Computed values

Formula  Symmetry  Case  Functional  Remark  Calculated minimum direct energy gap [eV]  experimental value
ZrSSe  P3̄m1  ultrathin sheet, number of layers: 3  revPBE  -  0.722  -
ZnHg₄S₅  R3m  (112̄0) facet, 4.2 Å thick  HSE06+D4  -  2.263  -
r-boron nitride  -  ultrathin sheet, number of layers: 3  non-SCC DFTB+LJ (tight binding)  -  3.938  BN (hexagonal (h-BN), P63/mmc): smallest direct gap = 6.4 eV (film, 300 K, photocurrent spectroscopy)
beta-GaSe  P63/mmc  sheet, 1 layer  PBE+D3  -  2.118  bulk GaSe (P63/mmc): smallest direct gap = 1.97 eV (powder, diffuse reflectance)
Al₂InAs₃  P3m1  -  optB86b-vdW  -  0.616  -
beta-GaS  P63/mmc  sheet, 4 layers  LDA (VWN)  -  1.653  bulk GaS (hexagonal layered, P63/mmc): smallest direct gap = 3.1 eV
thallium bismuth telluride  R3̄m  -  HSE03  -  0.694  -
BiSbTe₃  R3m  ultrathin sheet, number of layers: 2  HSE06@PBE  -  0.725  -
Al₂SeS  R3m  ultrathin sheet, number of layers: 4  PBE+D3  -  2.272  -
6H-zinc sulfide  P6₃mc  (101̄0) facet, 11.1 Å thick  HSE06@PBE  -  1.994  bulk ZnS (6H, P63mc): band gap = 3.84 eV
HZO  -  slab cut parallel to the (010) plane, thickness ≈ 10 Å, indices referred to the ordered cell, Se substituted for the outermost O  HSE06@PBE  -  3.445  -
SnSiO₄  Pmn2₁  (100) facet, 7.4 Å thick  HSE06@PBE  -  2.235  -
FeTeS  Pmn2₁  -  GGA-PBEsol  -  0.450  -
aluminum vanadate  I4̄m2  (100) facet, 7.4 Å thick  HSE06 hybrid DFT  -  2.864  -
OsSbS  P2₁/c  -  HSE06 hybrid DFT  -  2.139  band gap = 1.2 eV (powder, 300 K, handbook value)
SnTe  R-3m  sheet, 3 layers  GGA-PBEsol  doubtful: the gap is so narrow that the bands may be crossed or inverted  0.106  SnTe (ferroelectric distorted rock salt, 1 unit cell thick, Fm-3m): band gap = 1.5 eV (few layers, film, 0.63 nm, (001) face, 4.7 K, scanning tunneling spectroscopy)